Simulation summary

Compound, Space group, Case, Theory, Remark, Theoretical band gap [eV], measured
AgPt2Fe, #123, -, PBEsol+DMFT, -, 0.00, -
Ca3GeO, #74, [010] axis strained uniaxially by +2.25%, r²SCAN50, -, 2.31, "Ca3GeO (Imma): optical gap 0.8 eV (from a Tauc plot for a direct gap, at room temperature, by diffuse reflectance, on a pressed powder)"
Hf3Zr2VN6, P3m1, -, HSE06 hybrid DFT, -, 0.00, -
Sc2Si4O11, #2, [100] axis strained uniaxially by -0.8%, evGW@r²SCAN, -, 8.29, -
CrBrI2, Cmcm, -, N12-SX, not the ground state, 1.99, -
RaLi2SiSe4, #121, -, sX-LDA, -, 2.46, -
SnMnLi2Se4, #82, -, r2SCAN meta-GGA, -, 1.87, SnMnLi2Se4 (orthorhombic): band gap 2.03 eV
sphalerite ZnTe, -, -, HSE06 hybrid DFT, -, 2.23, "band gap 2.26 eV (cubic, 300 K)"
CoIn4, #72, -, PBEsol+DMFT, -, 0.00, -
ZnPd3Sr2Ge4, #115, [001] axis strained uniaxially by -1%, WC, -, 0.00, -
PtSiCSn, Pmm2, -, mBEEF, -, 0.00, -
Si4AsN3O2, #1, "P1 configuration, 42% heteroatomic pairs", DFT-LDA, -, 3.30, -
cubic perovskite RuCaO3, -, -, PBEsol+DMFT, -, 0.00, "RuCaO3 (Pnma): band gap 0 eV (a metal, no gap)"
ZrCa2S2Se2, #139, pressurized to 2 GPa, SCAN, doubtful: the gap is so narrow that the bands may be crossed or inverted, 0.10, -
Pt4Sr2Si3, #119, -, r²SCAN-L, -, 0.00, -
HfTi4S10, P-3m1, -3% biaxial strain in the (0001) plane, r²SCAN+D3(BJ), -, 0.00, -
Zr3GeO8, #121, pressurized to 3 GPa, HSE12, -, 6.30, -
SnZnAgNaS4, #82, "(100) biaxial strain, ε∥ = +3%, ε⊥ = 0", DFT (PBEsol), -, 0.69, -
In5N2P2Sb, #160, -, HSE06 hybrid DFT, -, 0.00, -
MnFe4Co4Ni, P4mm, -1.5% uniaxial strain along [110], PBEsol+DMFT, -, 0.00, -
PtBaN, #131, -, DFT-LDA, -, 0.00, -
Al5Sb3Se3, Pmm2, +2.4% uniaxial strain along [010], HSE06 hybrid DFT, -, 1.46, -
CaSrCsO6I, #146, -, DSH, -, 6.49, -
Sr10N4SeS3, #1, (010)-plane biaxial strain: -1%, rev-vdW-DF2, -, 0.76, -